Simulation summary

TiV3O8 in Cmmm, No. 65 was studied in PBEsol, where its total magnetic moment per atom equals 0.25 Bohr magnetons per atom.
Within PBE+U, Sr2MnGaO5 in Ima2 is found to have a total magnetic moment per atom of 0.44 Bohr magnetons per atom.
Within PBE, NiAs-type manganese antimonide in P6_3/mmc, No. 194 is found to have a total magnetic moment per atom of 1.56 Bohr magnetons per atom. Experimentally, it has a saturation moment per atom of 1.75 μB.
Within r2SCAN, O3-NaCrO2 in R-3m (on the lattice of NaMoO2) is found to have a total magnetic moment per atom of 0.75 Bohr magnetons per atom.
Tl2VCS in P-6m2, No. 187 (spins antiparallel between neighbouring (10-11) planes) was studied in LDA (remark: doubtful), where its total magnetic moment per atom equals 0.00 Bohr magnetons per atom.
Re2S2SeTe in P3m1, No. 156 was studied in r2SCAN, where its total magnetic moment per atom equals 0.14 Bohr magnetons per atom.
CsVBr3 in P6_3/mmc, No. 194 (+1.5% isotropic strain within the (0001) plane) was studied in PBEsol, where its total magnetic moment per atom equals 0.60 Bohr magnetons per atom.
Within PBE+U, Ni3AuO4 in P4_2mc, No. 105 is found to have a total magnetic moment per atom of 0.00 Bohr magnetons per atom.
A sheet of TiBr3 (-1.5% uniaxial strain along a shortest lattice vector) was studied in PBEsol, where its total magnetic moment per atom equals 0.25 Bohr magnetons per atom.
CoNiB in Fmmm, No. 69 ((100) in-plane biaxial strain of -3.6%, no out-of-plane cell relaxation) was studied in PBEsol, where its total magnetic moment per atom equals 0.12 Bohr magnetons per atom.
Within optB88-vdW, V4SeTe7 in P3m1 (on the lattice of Mo4SeTe7) is found to have a total magnetic moment per atom of 0.31 Bohr magnetons per atom.
Fe2Co3Ag3 in P4mm, No. 99 (under uniaxial strain of +0.75% in the [001] direction) was studied in PBE, where its total magnetic moment per atom equals 1.28 Bohr magnetons per atom.